{"compound": "AlTi", "space_group": "P-3m1", "system": "2 + 2 superlattice", "method": "DFT-PBE", "density of states within about 0.4 eV of the Fermi energy [states/eV per atom]": 0.809}
{"compound": "AuRh2Sc3", "space_group": "P-3m1", "method": "DFT (LDA)", "density of states within about 0.4 eV of the Fermi energy [states/eV per atom]": 0.640}
{"compound": "ordered Zr0.5Ti0.5C", "space_group": "P4/nmm", "system": "2 + 2 superlattice", "method": "DFT-PBEsol", "density of states within about 0.4 eV of the Fermi energy [states/eV per atom]": 0.166, "Voigt–Reuss–Hill shear modulus [GPa]": 173.3, "E_VRH [GPa]": 420.1, "Poisson's ratio (Voigt–Reuss–Hill average)": 0.212, "longitudinal sound velocity v_l (polycrystalline) [km/s]": 8.943, "aggregate shear-wave velocity V_S [km/s]": 5.406}
{"compound": "delta-TiN", "method": "DFT-PBEsol", "density of states within about 0.4 eV of the Fermi energy [states/eV per atom]": 0.398, "Voigt–Reuss–Hill shear modulus [GPa]": 187.8, "E_VRH [GPa]": 466.0, "elastic tensor component C11 [GPa]": 606.5, "elastic tensor component C12 [GPa]": 146.6, "elastic tensor component C44 [GPa]": 163.9, "lab value": "shear modulus 173 GPa (Brillouin scattering), Young's modulus 440 GPa, C11 625 GPa (cubic), C12 165 GPa (cubic), C44 163 GPa (cubic)"}
{"compound": "Ti", "space_group": "Fm-3m", "method": "PW91", "density of states within about 0.4 eV of the Fermi energy [states/eV per atom]": 1.609}
{"compound": "Pb3Sr", "space_group": "Pm-3m", "method": "DFT-PBE", "remark": "doubtful", "density of states within about 0.4 eV of the Fermi energy [states/eV per atom]": 0.488}
{"compound": "Al3RhRu2", "space_group": "P-3m1", "method": "DFT-PBE", "remark": "doubtful", "density of states within about 0.4 eV of the Fermi energy [states/eV per atom]": 0.515}
{"compound": "Ag", "space_group": "Fm-3m", "method": "DFT-PBEsol", "density of states within about 0.4 eV of the Fermi energy [states/eV per atom]": 0.292, "Voigt–Reuss–Hill shear modulus [GPa]": 35.12, "E_VRH [GPa]": 95.87, "elastic tensor component C11 [GPa]": 143.5, "elastic tensor component C12 [GPa]": 105.7, "elastic tensor component C44 [GPa]": 53.11, "lab value": "shear modulus 30.3 GPa (293 K, isotropic aggregate), Young's modulus 82.7 GPa (293 K, isotropic aggregate), C11 123 GPa, C12 93 GPa (cubic, single crystal, 298 K, adiabatic), C44 46.1 GPa (single crystal)"}
{"compound": "ordered Ba0.25Sr0.75", "space_group": "Fm-3m", "method": "PBE+D3", "density of states within about 0.4 eV of the Fermi energy [states/eV per atom]": 1.344}
{"compound": "Zr3InN4", "space_group": "Pm-3m", "method": "DFT-PBE", "remark": "doubtful", "density of states within about 0.4 eV of the Fermi energy [states/eV per atom]": 0.303}
{"compound": "rhombohedral Bi", "space_group": "R-3m", "method": "WC", "remark": "doubtful", "density of states within about 0.4 eV of the Fermi energy [states/eV per atom]": 0.194}
{"compound": "FeTi", "space_group": "Pm-3m", "method": "DFT-PBEsol", "density of states within about 0.4 eV of the Fermi energy [states/eV per atom]": 0.467, "Voigt–Reuss–Hill shear modulus [GPa]": 102.8, "E_VRH [GPa]": 265.3, "elastic tensor component C11 [GPa]": 419.8, "elastic tensor component C12 [GPa]": 106.3, "elastic tensor component C44 [GPa]": 77.01, "lab value": "C11 310 GPa (B2 (CsCl type), ultrasonic resonance and velocity), C12 86 GPa (B2 (CsCl type), ultrasonic resonance and velocity), C44 74.9 GPa (B2 (CsCl type), ultrasonic resonance and velocity)"}
{"compound": "ordered YSe0.25S0.75", "space_group": "Pm-3m", "method": "DFT-PBEsol", "density of states within about 0.4 eV of the Fermi energy [states/eV per atom]": 0.427, "Voigt–Reuss–Hill shear modulus [GPa]": 43.73, "E_VRH [GPa]": 114.5, "highest Γ-point phonon frequency of the simulation cell [cm-1]": 280.9, "YS–YSe mixing energy (Fm-3m endmembers as reference) [meV/atom]": 19.48, "Poisson's ratio (Voigt–Reuss–Hill average)": 0.309}
{"compound": "CsCl-type AlOs", "method": "LAK", "density of states within about 0.4 eV of the Fermi energy [states/eV per atom]": 0.641}
{"compound": "Cu", "space_group": "Fm-3m", "method": "DFT-PBEsol", "density of states within about 0.4 eV of the Fermi energy [states/eV per atom]": 0.326, "Voigt–Reuss–Hill shear modulus [GPa]": 59.13, "E_VRH [GPa]": 158.5, "elastic tensor component C11 [GPa]": 206.0, "elastic tensor component C12 [GPa]": 145.6, "elastic tensor component C44 [GPa]": 92.50, "lab value": "shear modulus 47 GPa (298 K), Young's modulus 123 GPa (fcc), C11 168.4 GPa (single crystal, 300 K, adiabatic), C12 121.4 GPa (A1, single crystal, 298 K, adiabatic), C44 75.46 GPa (fcc, 300 K, resonant ultrasound spectroscopy)"}
{"compound": "B2 MgAu", "space_group": "Pm-3m", "method": "DFT-r2SCAN", "density of states within about 0.4 eV of the Fermi energy [states/eV per atom]": 0.259}